Q: What does DFT (r2SCAN) give for CaCuH2 in P4/mmm?
A: The heat of formation is -0.31 eV per atom.

Task: estimate the r2SCAN+rVV10 result for Li2RhIr in Pnma.
Answer: density 9.85 g/cc and total density of states (TDOS) at EF 0.611 per eV per atom

Q: What does PBEsol, for the best-conducting or the mean polarisation give for CsHg2 in Imma (wavelength: 555, thickness: 10) (remark: above a zero of ε1 at 1.70 eV that is too damped to count)?
A: The lowest plasmon excitation energy (polarization-averaged or polarized along the best-conducting direction) is 6.05 eV.

Q: What does r2SCAN+rVV10 give for BiSbO3 in C2?
A: The magnetic moment per atom is 0.00 μ_B/atom.

Task: estimate the DFT (r2SCAN) result for Yb2InSn2 in Cmmm.
Answer: bulk modulus B 51 GPa

Q: What does r2SCAN, from the optical spectrum give for Mg2Ir5GaB2 in P4/mbm?
A: The Drude plasma frequency is 4.66 eV.

Q: What does DFT (r2SCAN) give for Ni8Ga9 in P-3m1?
A: The magnetic moment per atom is 0.00 μ_B/atom.

Task: estimate the DFT (r2SCAN) result for calcium bromide chloride in Pca21.
Answer: density 3.06 g/cc, ΔE vs. competing phases 38 meV per atom and crystal binding energy relative to isolated atoms 4.06 eV per atom

Task: estimate the DFT (PBEsol) result for NaB2P2 in Pmm2.
Answer: heat of formation -0.10 eV per atom

Q: What does hybrid DFT (HSE06) give for RbLiTe in P63/mmc?
A: The heat of formation is -1.15 eV per atom.

Task: estimate the r2SCAN+rVV10 result for Rb2Bi2S3F2 in C2/m.
Answer: calculated direct band gap 1.81 eV

Task: estimate the r2SCAN+rVV10 result for KLuZnTe3 in Cmcm.
Answer: magnetic moment per atom 0.00 μ_B/atom

Task: estimate the hybrid DFT (HSE06) result for TlSe-type TlInS2 in I4/mcm.
Answer: calculated direct band gap 1.40 eV
In the lab, TlInS2 (layered, C2/c) shows a smallest direct gap of 2.58 eV (10 K, absorption and reflection spectroscopy).

Task: estimate the r2SCAN+D4, averaged at 300 K result for Cu4SI2 in P21.
Answer: direction-averaged hole mass 1.35 mₑ

Q: What does DFT (r2SCAN) give for zinc tetracyanoplatinate in P42/mcm?
A: The volume is 19.3 Å3/atom.

Task: estimate the DFT (r2SCAN) result for Li2MgH4 in Pbam.
Answer: calculated energy band gap 4.15 eV